DFT results

| compound | symmetry | case | functional | remark | result | measured |
|---|---|---|---|---|---|---|
| Rh$_2$Al$_2$Si | No. 164 | - | DFT (LDA) | doubtful: it includes the strain energy of another functional's geometry | formation energy from the elements -0.81 eV atom⁻¹ | - |
| C5FeO5 | C2/c | -2.4% biaxial strain in the (100) plane | HSE06+D3 | - | a-axis lattice constant 11.86 Å; lattice parameter b 6.583 Å; lattice constant c 9.083 Å; theoretical density 1.925 g/cc; mean nearest-neighbour distance 1.202 Å; d$_{min}$(C–first shell) 1.141 Å | C5FeO5 (C2/c): a = 11.71, b = 6.8, c = 9.28 Å (X-ray diffraction, on the paper's own axes) |
| TaZnGa$_2$ | No. 123 | fixed TaZnAl$_2$ cell | DFT (LDA) | - | calculated band-gap energy 0.00 eV | - |
| PbIn$_2$O$_4$ | No. 166 | - | DFT (LDA) | - | calculated band-gap energy 0.00 eV | - |
| Zr5Al2Ge3 | R-3m | - | HSEsol | - | DOS near E$_F$ (about ±0.2 eV) 0.344 states/eV per atom | - |
| LaYIr$_2$Zn | No. 59 | at 6 GPa | BEEF-vdW | - | volume per atom 20.5 Å^3/atom | - |
| La4CoAg2 | C2/m | at 4 GPa | DFT-PBEsol | - | DOS near E$_F$ (about ±0.2 eV) 0.948 states/eV per atom | - |
| ZrAgGe | No. 139 | - | SCAN | doubtful: it includes the strain energy of another functional's geometry | formation energy from the elements -0.57 eV atom⁻¹ | - |
| La$_4$Au$_3$Zn | No. 25 | - | vdW-DF2 | - | formation energy from the elements -0.84 eV atom⁻¹ | - |
| Ti8Al4CN3 | P-3m1 | -3% uniaxial strain along [1-100], other dimensions held | DFT-r2SCAN | - | mean nearest-neighbour distance 2.240 Å; d$_{min}$(Al–first shell) 2.799 Å; maximum distance from Al to its first-shell neighbors 3.000 Å | - |
| B2 RhAl | No. 221 | biaxially strained by -0.75% in the (001) plane | mBEEF | - | volume per atom 12.9 Å^3/atom | - |
| Ga$_2$Sn$_4$BiAs | No. 1 | - | PET-OMat-S (machine-learned potential) | - | modulus of rigidity (Hill average) 18.36 GPa; Young's modulus (Voigt–Reuss–Hill average) 47.31 GPa; highest zone-center phonon frequency of the computed cell 210.7 cm⁻¹; E − E(I$\bar{4}$ ordering) 4.454 meV atom⁻¹; ν$_{VRH}$ 0.288; polycrystalline longitudinal elastic wave velocity v$_l$ 3.295 km/s | - |
| Fe3Cd2B2 | Cmmm | - | PBEsol+DMFT | - | largest long-lived d-shell local moment in the paramagnetic state 2.331 Bohr magnetons; instantaneous d-shell moment (maximum over sites) 2.558 Bohr magnetons | - |
| Sc$_4$PtNi$_2$Al | No. 166 | - | DFT-r2SCAN | - | C33 166.8 GPa; C44 38.78 GPa; ν$_{VRH}$ 0.336; polycrystalline longitudinal elastic wave velocity v$_l$ 5.145 km/s; speed of sound (shear waves, polycrystal) 2.560 km/s; Θ$_D$ (elastic) 331.2 K | - |
| Pt$_6$InAl | No. 123 | - | MACE-MPA-0 (machine-learned potential) | - | C44 87.40 GPa; ν$_{VRH}$ 0.356; polycrystalline longitudinal elastic wave velocity v$_l$ 4.121 km/s; speed of sound (shear waves, polycrystal) 1.947 km/s; Θ$_D$ (elastic) 259.5 K | - |
| Nb$_8$Cu | No. 139 | - | HISS | - | DOS near E$_F$ (about ±0.2 eV) 0.838 states/eV per atom | - |